Calculations on Li13Sb3Te2 (C2/m) with DD-r²SCANH with spin-orbit coupling yield a calculated energy band gap of 1.9 eV. Calculations on CaLuPd6Ge (P2_1/m) with r2SCAN meta-GGA yield a net magnetization of 0.0 Bohr magnetons per atom. Calculations on UCI (C2/m) with HSE06 hybrid DFT yield a calculated E_g^dir of 0.39 eV. Calculations on RbOH·3H2O (Amm2) with r²SCAN+rVV10 yield an E_f of -1.2 eV/atom. Calculations on Gd2Cu2InH2 (P4/mbm) with r2SCAN meta-GGA yield a maximum local magnetic moment of 6.89 μB, a μ_0M_s of 0.00 T, a spin polarization ratio at the Fermi energy (absolute value) of 0.0 % and an energy of the lowest non-ferromagnetic order relative to the ferromagnetic state of -17.3 meV per magnetic atom. With HSE06 hybrid DFT, we obtain for CsAsSO6 (Cmcm) a calculated E_g^dir of 5.10 eV. With HSE06 hybrid DFT, we obtain for KCu3O4 (P4/mmm) a maximum local magnetic moment of 0.69 μB and a μ_0M_s of 0.00 T. Calculations on YOBr (yttrium oxybromide) (P4/nmm) with HSE06 hybrid DFT yield a calculated E_g^dir of 5.69 eV. Calculations on Na3RhH4 (I4/mmm) with HSE06 hybrid DFT yield a calculated energy band gap of 1.5 eV. With r²SCAN+U, we obtain for Co5F14 (P-1) a V/N of 12 Å³/atom. Experiment gives GeO2 (P42/mnm) a band gap of 4.68 eV (rutile, 10 K, optical absorption). Calculations on rutile germania (P4_2/mnm) with DD-RSH-CAM with spin-orbit coupling yield a calculated energy band gap of 5.2 eV. With r²SCAN+U, we obtain for Mg2Ni3CoO6 (C2/m) a net magnetization of 0.2 Bohr magnetons per atom. With HSE06 hybrid DFT, we obtain for Tl4TiO4 (Cm) a calculated energy band gap of 1.3 eV. With r²SCAN fit to orders, Monte Carlo, we obtain for Ba2Ca2Fe4O9 (I4/mmm) (transition: Néel) a Néel temperature from energy mapping of 679 K. Measurements on NaFe3(SO4)2(OH)6 (R-3m) find a density of 3.11 g/cm³ (natrojarosite). Calculations on natrojarosite (NaFe3(SO4)2(OH)6) with r²SCAN+rVV10 yield a crystal density of 3.22 g/cm³, a decomposition energy (negative if stable) of -10 meV/atom and a cohesive energy (E_coh) of 4.42 eV/atom. Calculations on Co2FeCl6 (Pnnm) with r²SCAN+U+rVV10 yield a maximum local magnetic moment of 3.60 μB, a μ_0M_s of 0.00 T and an energy of the lowest non-ferromagnetic order relative to the ferromagnetic state of -28 meV per magnetic atom.